DFT results

At the PET-MAD-S 1.6 (machine-learned potential) level, ReSTe (F-43m) shows a polycrystalline longitudinal sound velocity of 3.862 km/s, a polycrystalline transverse sound velocity of 2.149 km/s and a θD from the mean sound velocity of 257.0 K.

According to DFT-PBEsol, lonsdaleite Si has a polycrystalline longitudinal sound velocity of 8.659 km/s, a polycrystalline transverse sound velocity of 5.097 km/s and a θD from the mean sound velocity of 619.0 K. Experiment gives Si (Fd-3m) a longitudinal speed of sound of 8600 m/s and a transverse speed of sound of 5.5 km/s. Experiment gives Si (phase not stated) a Debye temperature of 647 K (elastic-limit (low-temperature) value, semiconducting phase).

At the DFT-PBE level, monoclinic ordered In0.4Ga0.6P (C2) shows a polycrystalline longitudinal sound velocity of 5.383 km/s, a polycrystalline transverse sound velocity of 3.114 km/s and a θD from the mean sound velocity of 362.2 K.

At the PET-OMat-S (machine-learned potential) level, cubic Cs4SnS4 (P-43m) shows a polycrystalline longitudinal sound velocity of 2.142 km/s, a polycrystalline transverse sound velocity of 1.076 km/s and a θD from the mean sound velocity of 104.8 K.

According to CHGNet 0.3.0 (machine-learned potential), cubic AlN (Fm-3m) has a polycrystalline longitudinal sound velocity of 9.893 km/s, a polycrystalline transverse sound velocity of 5.787 km/s and a θD from the mean sound velocity of 939.9 K. Experimentally, AlN (P63mc) has a longitudinal speed of sound of 10800 m/s and a Debye temperature of 966 K (single crystal, from elastic constants, average of measured single-crystal elastic constants). Experimentally, AlN (wurtzite, P63mc) has a transverse speed of sound of 6333 m/s.

According to MACE-MPA-0 (machine-learned potential), cubic Cs2MoTlF6 (Fm-3m) has a polycrystalline longitudinal sound velocity of 2.711 km/s, a polycrystalline transverse sound velocity of 1.286 km/s and a θD from the mean sound velocity of 152.1 K.

At the PET-OMat-S (machine-learned potential) level, Co2P (Fm-3m) (on the lattice of Ir2P) shows a polycrystalline longitudinal sound velocity of 4.385 km/s, a polycrystalline transverse sound velocity of 2.683 km/s and a θD from the mean sound velocity of 361.1 K.

According to PET-OMAD-S (machine-learned potential), NaCl-type AgI has a polycrystalline longitudinal sound velocity of 2.851 km/s, a polycrystalline transverse sound velocity of 1.305 km/s and a θD from the mean sound velocity of 146.3 K. Measurements on AgI (phase not stated) find a longitudinal speed of sound of 2.29 km/s (298 K) and a transverse speed of sound of 0.88 km/s (298 K). Measurements on AgI (zincblende, F-43m) find a Debye temperature of 134 K.

According to MACE-MPA-0 (machine-learned potential), ThPt2 (Fd-3m) (on the lattice of ThIr2) has a polycrystalline longitudinal sound velocity of 4.057 km/s, a polycrystalline transverse sound velocity of 1.789 km/s and a θD from the mean sound velocity of 225.0 K.

According to DFT-PBEsol, wurtzite GaAs (P63mc) has a polycrystalline longitudinal sound velocity of 4.889 km/s, a polycrystalline transverse sound velocity of 2.842 km/s and a θD from the mean sound velocity of 331.7 K. As measured, GaAs (F-43m) has a longitudinal speed of sound of 5.15 km/s (acoustic velocity for backward Brillouin scattering) and a transverse speed of sound of 3.35 km/s (300 K). As measured, GaAs (zincblende, F-43m) has a Debye temperature of 344 K (300 K).

According to DFT (r2SCAN), rock-salt SnS (Fm-3m) (on the lattice of SnSe) has a polycrystalline longitudinal sound velocity of 3.997 km/s, a polycrystalline transverse sound velocity of 2.432 km/s and a θD from the mean sound velocity of 265.9 K. Experimentally, unstrained SnS (Pnma) has a longitudinal speed of sound of 3715 m/s, or 3.715 km/s (ultrasonic pulse echo) and a transverse speed of sound of 1701 m/s (ultrasonic pulse echo). Experimentally, unstrained SnS (orthorhombic, Pnma) has a Debye temperature of 270 K (80 K).

At the PET-OMat-S (machine-learned potential) level, cubic VIrSi (F-43m) shows a polycrystalline longitudinal sound velocity of 5.375 km/s, a polycrystalline transverse sound velocity of 2.775 km/s and a θD from the mean sound velocity of 368.3 K.